Computed values

Calculations on cubic Sr3SbO (Pm-3m) with r2SCAN yield a ρ_calc of 5.01 g/cc, a ΔE vs. competing phases of 149 meV per atom, a cohesive energy of 3.88 eV/atom and a density of states at the Fermi level of 0.52 per eV per atom.
With r2SCAN+rVV10, we obtain for the tetragonal YGeS(001) surface (P4/nmm) a work function of 5.22 eV.
Calculations on tetragonal W2B (I4/mcm) with r2SCAN yield a compression modulus of 348 GPa.
Calculations on monoclinic TiSi6B4H16F24 (C2) with r2SCAN+rVV10 yield an average volume per atom of 12.2 A^3/atom.
Calculations on LaTh3CN3 (Pm-3m) with HSE06 yield a net magnetization of 0.00 μB per atom.
Calculations on the orthorhombic Al2Ni3Si3(102) surface (Pmmn) (spin polarization neglected) with r2SCAN yield a surface energy γ of 1.56 J/m².
With r2SCAN, we obtain for KCuZrTeSe2 (Cmcm) a ρ_calc of 4.90 g/cc, a ΔE vs. competing phases of 13 meV per atom and a cohesive energy of 4.15 eV/atom.
Calculations on rhombohedral GaCl3 (R-3) with r2SCAN+rVV10 yield a heat of formation of -1.37 eV/atom. As measured, GaCl3 (phase not stated) has a formation enthalpy of -125 kcal/mol (298 K).
With r2SCAN+rVV10, against HSE06's band edges, we obtain for the H interstitial in orthorhombic GeS (Ama2) a formation energy of H_i⁺ at the VBM of 0.54 eV.
With r2SCAN, we obtain for the hexagonal Ru3W(0001) surface (P63/mmc) a ΔE_ads of undissociated H2O at the r²SCAN level of -0.59 eV.
With r2SCAN, we obtain for a dilute Cu solute in tetragonal MoNb4Si3 (I4/mcm) a solution enthalpy ΔH_sol of copper of 0.72 eV, a ΔH_sol(Cu) at saturation of 0.91 eV, a misfit volume of Cu of -2.5 Å³ and a change in heat of solution ΔH_sol on going from the elemental reference to saturation of 0.19 eV.
With r2SCAN+rVV10, we obtain for MgIn10Se8S8 (R-3m) a net magnetization of 0.00 μB per atom.
Calculations on monoclinic SnBaSeS (P21/c) with r2SCAN+rVV10 yield a computed energy gap of 1.86 eV.
Calculations on the chalcopyrite AlCuS2(110) surface with r2SCAN (remark: on (110), next to Al and S) yield a r2SCAN H2(g) dissociative chemisorption barrier of 0.82 eV, a r²SCAN barrier height ΔE‡ for dissociating adsorbed H2 of 0.89 eV, a transition-state energy E_TS for dissociative adsorption of H2 (r²SCAN) of 0.82 eV and a r2SCAN energy of H2 fragments coadsorbed on neighboring sites of -0.14 eV.
Calculations on rhombohedral Cu2CaBa2Si2 (R-3m) with r2SCAN+rVV10 yield an exfoliation energy (E_exf) of 38.6 meV/Å² and an exfoliation energy E_exf (dispersion term omitted) of 30.0 meV/Å².
With r2SCAN, we obtain for TaReO6 (P21) a net magnetization of 0.00 μB per atom.
With an estimate of Ce³⁺'s light (PBEsol ΔSCF and a learned potential's force constants), we obtain for Ba4Mg(CN2)4F2 (P21/c) a Ce(III) luminescence Stokes shift (est.) of 0.39 eV and an estimated bandwidth of each component of the Ce³⁺ emission doublet at 300 K of 255 meV.
Calculations on CsLaCdTe3 (Cmcm) with r2SCAN yield an average volume per atom of 41.0 A^3/atom. When CsLaCdTe3 (Cmcm) is measured, the volume is 39.28 Å³/atom (293 K, diffraction).
Calculations on tetragonal Mg4As2Te (I-4m2) with r2SCAN yield a modulus of rigidity (G) of 25 GPa and a Young's modulus (Y) of 63 GPa.
With r2SCAN, we obtain for LiMo3O2N2 (P21/m) a compression modulus of 221 GPa.
Calculations on Te vacancy in KBa7Bi2SbTe3 (P1) with the study of a defect (r2SCAN+rVV10, against HSE06's band edges) yield a ΔH_f of the defect at E_F = E_VBM + E_g/2 in its most favorable growth limit of 0.93 eV.
Calculations on a neutral missing Ga atom in monoclinic ordered NaGa0.5Al0.5O2 (P2/m) with r2SCAN yield a change in net spin moment caused by a single vacancy of 3 μ_B.
With r2SCAN+rVV10, we obtain for the cubic ordered InAs0.25P0.75(110) surface (P-43m) a surface energy γ of 0.80 J/m².
With r2SCAN+rVV10, we obtain for tetragonal Tc5Ge2As5 (P-4n2) an average volume per atom of 16.0 A^3/atom.